First-principles data

Bi1 Mn4 Ni4 Sb3 (P4̄3m, #215) by DFT-r2SCAN -> volume 17.4 Å3/atom
RbInGeBr6 (P312) by PET-OMat-S (machine-learned potential) -> volume 38.9 Å3/atom
As1 F2 O6 P1 Se1 (P3, #143) by HSE06+D3 -> volume 13.8 Å3/atom
Br3 I3 Li2 Te1 (Cm, #8) by optB88-vdW -> volume 32.4 Å3/atom
Al2 Ir6 Zn3 Zr1 (Immm, #71) by r2SCAN+SOC -> volume 14.2 Å3/atom
Ga2 Ge3 Lu2 O14 Si1 (C2/m, #12) by r2SCAN+D3(BJ) -> volume 9.8 Å3/atom
Ge3 Hf3 N8 (R3̄m, #166), under biaxial strain of -1.5% in the (112̄0) plane by SevenNet-0 (machine-learned potential) -> volume 11.7 Å3/atom
Mg3NBi (Pm-3m), at 20 GPa by DFT-PBEsol -> volume 14.2 Å3/atom
Ge2 Mo6 P1 (P6̄2m, #189) by DFT-r2SCAN -> volume 14.8 Å3/atom
Na2 S1 Se1 (P6₃mc, #186) by DFT-PBEsol -> volume 23.2 Å3/atom
Rb2Mg2PAs (P4mm) by LAK -> volume 27.7 Å3/atom
Ge3 Se1 Sn2 Te4 (R3m, #160) by r2SCAN+rVV10 -> volume 28.1 Å3/atom
Ge1 O8 Sr6 (Fm3̄m, #225) by DFT-PBEsol -> volume 16.5 Å3/atom
MgRuAs (P4/nmm) by MACE-MPA-0 (machine-learned potential) -> volume 17.2 Å3/atom
Cd4S2SeTe (P4mm) by DFT-r2SCAN -> volume 23.3 Å3/atom
CrB-type NbB (Cmcm), +0.8% biaxial strain in the (001) plane by AM05 -> volume 11.3 Å3/atom; vs experiment: unstrained NbB (Cmcm): volume 11.39 Å³/atom (diffraction)